Simulation summary

Calculations on ordered ZnTe0.75Se0.25 (P-43m) with r2SCAN meta-GGA yield an E_f of -0.62 eV/atom.
Calculations on Ag2CoCu (P2/m) (+1.6% biaxial strain in (010), no Poisson relaxation) with MACE-MPA-0 (machine-learned potential) yield an energy relative to the unstrained structure of 5.723 meV atom⁻¹ and an average in-plane stress (σxx + σyy)/2 (tensile > 0) of 3.654 GPa.
With PET-OMAD-S (machine-learned potential), we obtain for C2Ge2Si3Zr (P3m1) (remark: doubtful: it includes the strain energy of another functional's geometry) an E_f of 0.09 eV/atom.
Calculations on a freestanding sheet of ordered Hf0.5Zr0.5S2 with DFT-LDA yield an E_vac − E_CBM of 5.53 eV.
Calculations on Hf3NbO8 (P-4m2) with GGA-PBE (remark: doubtful: it includes the strain energy of another functional's geometry) yield an E_f of -3.32 eV/atom.
With GGA-PBEsol, we obtain for Mn2Ni5Pt (P4/mmm) (uniaxial strain ∥ [100]: -3%, transverse dimensions constant) a density of states within about 0.2 eV of the Fermi energy of 1.107 states/eV per atom, a spin polarisation of the electronic states near the Fermi level of 15.72 %, a maximum local spin moment of 3.156 μB, an energy relative to the unstrained structure of 10.34 meV atom⁻¹ and a uniaxial stress σ (positive in tension) of -9.590 GPa.
With PBE+U, we obtain for EuRu2CGe (Cmcm) a computed gap between occupied and unoccupied bands at the sampled k-points (may overestimate the band gap, reported as 0 below 0.1 eV) of 0.00 eV.
With GFN1-xTB (tight binding), we obtain for Nb2ReS8W (Pmm2) (-3% (001) biaxial strain) (remark: doubtful: it relaxed to a cell whose proportions differ from the given one's by over 8%) a V/N of 15.3 Å3/atom.
With MACE-MPA-0 (machine-learned potential), we obtain for AlGaIn6N8 (P3m1) (+1.5% (0001) biaxial strain) an energy relative to the unstrained structure of 5.152 meV atom⁻¹ and an average in-plane stress (σxx + σyy)/2 (tensile > 0) of 3.645 GPa.
With GGA-PBE, we obtain for Ga2In2SeTe3 (Fmm2) (remark: doubtful) a softest optical mode frequency at q = 0 (negative if unstable) of -61.72 cm-1.
Calculations on Co3Mn3S8 (R-3m) (+1.2% (0001) biaxial strain) with GGA-PBE yield a V/N of 15.7 Å3/atom.
Calculations on Ti2NbGe6 (C222) (-3% biaxial strain in the (010) plane) with TPSS yield a computed band gap of 0.00 eV.
Calculations on SSeW (P-6m2) (-2.4% biaxial strain in (0001), no Poisson relaxation) with GFN1-xTB (tight binding) yield an energy relative to the unstrained structure of 15.24 meV atom⁻¹ and an average in-plane stress (σxx + σyy)/2 (tensile > 0) of -5.982 GPa.
Experimentally, Co2B (I4/mcm) has a volume of 8.85 Å³/atom (diffraction). Calculations on dicobalt boride (Co2B) (I4/mcm) with DFT-LDA yield a V/N of 8.2 Å3/atom.
As measured, MgAl2O4 (Fd-3m) has a shear modulus of 108 GPa. As measured, MgAl2O4 (spinel, Fd-3m) has a Young's modulus of 260 GPa (typical, dense ceramic). With GGA-PBEsol, we obtain for magnesium aluminate (MgAl2O4) (Imma) an isotropic shear modulus μ (Hill approximation) of 119.4 GPa and a Young's modulus (Voigt–Reuss–Hill average) of 299.3 GPa.
With GGA-PBE, we obtain for ordered FeSn0.25Si0.75 (R3) (uniaxial strain ∥ [0001]: +1%, transverse dimensions constant) a density of states within about 0.2 eV of the Fermi energy of 0.832 states/eV per atom, a spin polarisation of the electronic states near the Fermi level of -74.94 %, a maximum local spin moment of 1.547 μB, an energy relative to the unstrained structure of 1.036 meV atom⁻¹ and a uniaxial stress σ (positive in tension) of 2.866 GPa.
With GGA-PBEsol, we obtain for ordered Al0.75Ga0.25Sb (P-43m) a V/N of 29.0 Å3/atom.
With GGA-PBE, we obtain for BaO2STi (Pm) (remark: without LO-TO splitting) a highest optical phonon frequency at Γ of 754 cm-1.
With GGA-PBEsol, we obtain for AlC2SiTi4 (Pm) (at 20 GPa) a longest C bond length in the first coordination shell of 2.046 Å and a relative volume change of -9.855 %.
With GGA-PBEsol, we obtain for ordered AlP0.75As0.25 (I-42m) (+1% (001) biaxial strain) (remark: doubtful) an εs of 10.9.
Calculations on AuEu2Pd3Si4 (P-4m2) with PBE+U yield a magnetization M of 0.00 Bohr magnetons per atom.
With HSE06 hybrid DFT, we obtain for a freestanding sheet of SSeV (remark: doubtful: the run may have ended in a false, metastable or unconverged electronic or spin state) a computed band gap of 0.00 eV.
With GW (G0W0 from PBE), we obtain for Ge2SbScTe5 (P3m1) (-2.4% (0001) biaxial strain) a computed minimum direct band gap of 0.544 eV.
Calculations on MoSeTe (P-6m2) (-2.25% (0001) biaxial strain) with PBE+D3(BJ) yield a softest optical mode frequency at q = 0 (negative if unstable) of 32.18 cm-1.